Calculated properties

## IrTh2S [Cmcm]
DFT (r2SCAN) results
bulk modulus B0: 122 GPa

## Mn2RuSn [Pmmn]
DFT (r2SCAN) results
bulk modulus B0: 128 GPa

## Bi4In3AgMg [P-43m]
r2SCAN+rVV10 results
bulk modulus B0: 40 GPa

## Al2SiO5 [C2/m]
DFT (r2SCAN) results
bulk modulus B0: 178 GPa
expt.: Al2SiO5 (sillimanite, Pnma): bulk modulus 164 GPa (298 K)

## TaHf4BC4 [I4/m]
DFT (r2SCAN) results
bulk modulus B0: 248 GPa

## alpha-chromic oxide
DFT (r2SCAN) results
bulk modulus B0: 234 GPa
expt.: bulk modulus 231 GPa (powder, X-ray diffraction under hydrostatic compression)

## Ni3CoSi4 [Pm]
DFT (r2SCAN) results
bulk modulus B0: 190 GPa

## Ru7Ta [P-6m2]
DFT (r2SCAN) results
bulk modulus B0: 313 GPa

## Ru2SrAs2 [I4/mmm]
DFT (r2SCAN) results
bulk modulus B0: 84 GPa

## PbCa2Te3 [I4/mmm]
r2SCAN+rVV10 results
bulk modulus B0: 43 GPa